DFT results

| Crystal | Space group | Case | Method | Remark | Result | experimental value |
|---|---|---|---|---|---|---|
| MoIr2Al | P4/mmm | - | r2SCAN | - | a-axis length 2.836 Å; unit cell dimension c 7.006 Å | - |
| Ga5P4Sb | No. 8 | neutral Sb-on-Ga antisite defect (site 4 of 5), 30-atom cell, from the pure elements | MACE-MPA-0 (machine-learned potential) | - | formation energy 1.71 eV | - |
| In4P3As | No. 25 | - | DD-RSH-CAM | - | calculated largest energy gap near the Fermi level 1.022 eV; calculated HOMO-LUMO energy gap ΔE_HL 1.022 eV | - |
| RhPd | - | (11-20) film, about 10 Å thick, with Au for the outermost Pd | AM05 | - | E_vac − E_F 4.70 eV | - |
| Sr3ZnIn | Cmcm | (001) surface, 11.3 Å film | TM | - | N(E) within ~0.2 eV of E_F 0.650 states/eV per atom | - |
| (010)-oriented SrPt2InSb surface | No. 11 | 9.0 Å film | PBEsol | doubtful: the cells may differ in a second way, such as a distortion that only some of them made, so their differences needn't come from the stated change | specific surface energy 0.86 J m⁻² | - |
| (110)-oriented Pd2InAl surface | No. 123 | 8.6 Å film | r2SCAN | - | N(E) within ~0.2 eV of E_F 0.346 states/eV per atom | - |
| Ba5Ca | P-62m | - | HSE06 | - | V/N 63.4 Å³ per atom | - |
| Ca2BN2Cl | Pnma | - | r2SCAN | - | calculated E_g^dir 3.889 eV | band gap = 3.99 eV (powder, diffuse reflectance) |
| Nb3CoSb | No. 11 | - | PBEsol+DMFT | - | maximum dynamically screened moment of a d shell in the paramagnetic state 0.147 μ_B; largest instantaneous d-electron local moment 1.766 μ_B; quasiparticle mass renormalization 1.182 | - |
| Mg2Sn2GeO8 | No. 5 | - | rigid-ion Morse (force field) | - | V/N 11.8 Å³ per atom | - |
| K2CdN12 | No. 12 | neutral O at an interstitial site, 45-atom cell, from the pure elements | PBEsol | - | formation energy 0.26 eV | - |
| LaCuGe2 | No. 63 | - | BLYP | - | N(E) within ~0.2 eV of E_F 0.298 states/eV per atom | - |
| SrCa4O5 | C2/m | (010) surface, 6.8 Å film | HLE16 | - | EA 1.34 eV | - |
| MnC4N6 | No. 136 | - | PET-OMat-S+D3(BJ) (machine-learned potential) | not the ground state | stiffness matrix element C11 11.03 GPa; stiffness matrix element C12 35.29 GPa; stiffness matrix element C13 45.28 GPa; stiffness matrix element C33 171.9 GPa; stiffness matrix element C44 5.39 GPa | - |
| Al2B4N5P | No. 146 | sheet, 2 layers | TASK | - | calculated energy gap 1.73 eV | - |